Formula & Symmetry & Case & experimental value & Theory & Cell volume per atom [Å^3/atom] \\
\hline
Ge1 Li2 Pb1 S4 & No. 12 & - & - & PET-OMat-S (machine-learned potential) & 21 \\
chalcopyrite CuAlSe2 & I-42d & - & volume = 21.54 Å³/atom (diffraction) & PET-OMAD-S (machine-learned potential) & 21 \\
N2 Ta1 Zr1 & No. 174 & - & - & GGA-PBEsol & 12 \\
F6 Fe2 K1 & No. 15 & - & - & PBE+U & 16 \\
Pd1 Si2 Ti1 & No. 11 & -1.2% biaxial strain parallel to (100) & - & PET-OMAD-S (machine-learned potential) & 15 \\
Ni3 Pt1 Si4 & No. 146 & -1.5% biaxial strain parallel to (0001) & - & PET-OMAD-S (machine-learned potential) & 12 \\
C2 O6 Ti1 & No. 5 & - & - & GGA-PBEsol & 10 \\
lutetium tantalate (LuTaO$_{4}$) & No. 65 & - & LuTaO4 (P2/c): volume = 11.92 Å³/atom (diffraction) & MACE-MPA-0+D3(BJ) (machine-learned potential) & 13 \\
antifluorite magnesium stannide & No. 225 & - & volume = 25.80 Å³/atom (diffraction) & LDA & 25 \\
Ca5 Si3 & No. 140 & - & volume = 27.13 Å³/atom (diffraction) & PET-OMat-S (machine-learned potential) & 27 \\
O2 Sn1 Zn1 & No. 129 & - & - & rev-vdW-DF2 & 17 \\
rock-salt europium monosulfide & - & [111] axis strained uniaxially by +0.8% & unstrained EuS (Fm-3m): volume = 26.58 Å³/atom (diffraction) & PET-OMat-S (machine-learned potential) & 25 \\
Co9 Mo1 & No. 187 & +1.6% biaxial strain parallel to (0001) & - & r²SCAN & 11 \\
Al3 Ni1 W1 & No. 107 & at 2.5 gigapascals & - & GGA-PBE & 14 \\
alpha-PbO2-type stannic oxide & No. 60 & - & SnO2 (P42/mnm): volume = 11.91 Å³/atom (diffraction) & PET-OMAD-S (machine-learned potential) & 12 \\
27R-silicon carbide & - & +2.4% biaxial strain parallel to (0001) & unstrained SiC (27-layer polytype, R3m): volume = 10.34 Å³/atom (diffraction) & MACE-MPA-0 (machine-learned potential) & 11 \\
strontium aluminum tantalate (Sr$_{2}$AlTaO$_{6}$) & No. 123 & +2% biaxial strain parallel to (001) & - & PET-MAD-S 1.6 (machine-learned potential) & 12 \\
Ge1 Si3 & No. 8 & - & - & PET-OMAD-S (machine-learned potential) & 21 \\
Al3 Cu1 Ni1 & No. 156 & - & - & PET-OMat-S (machine-learned potential) & 14 \\
Hf2 O6 Sn1 Sr1 & No. 38 & - & - & r²SCAN & 14 \\
cubic yttrium(III) oxide & No. 206 & at 8 gigapascals & Y2O3 (Ia-3) at ambient pressure: volume = 14.91 Å³/atom (diffraction) & SevenNet-0 (machine-learned potential) & 15 \\
Ga1 Se1 Te1 Tl1 & No. 156 & -3.6% biaxial strain parallel to (0001) & - & PBE+D3(BJ) & 29 \\
Cu2GaAl3 & Pmmm & - & - & PBE+D3(BJ) & 16 \\
rock-salt InSb & Fm-3m & - & InSb (F-43m): volume = 33.85 Å³/atom (diffraction) & SevenNet-0 (machine-learned potential) & 29 \\
Cr2 Nb1 O8 Ta1 & No. 44 & - & - & GGA-PBEsol & 11 \\
Bi1 K2 Nb1 O6 & No. 123 & at 10 gigapascals & - & GGA-PBEsol & 13 \\
Pd1 S1 Se1 & No. 29 & -0.8% biaxial strain parallel to (001) & - & rev-vdW-DF2 & 20 \\
Sc3GaAl4N8 & R-3m & - & - & GGA-PBE & 10 \\
InSbSeTe2 & Cm & - & - & GGA-PBEsol & 30 \\
α-tin & No. 227 & - & volume = 34.19 Å³/atom (diffraction) & GFN1-xTB (tight binding) & 34 \\
Mg1 S1 Se1 Zn1 & No. 25 & [001] axis strained uniaxially by +2% & - & PET-OMat-S (machine-learned potential) & 24 \\
C4 Cr3 Hf3 & No. 156 & - & - & MACE-MPA-0 (machine-learned potential) & 12 \\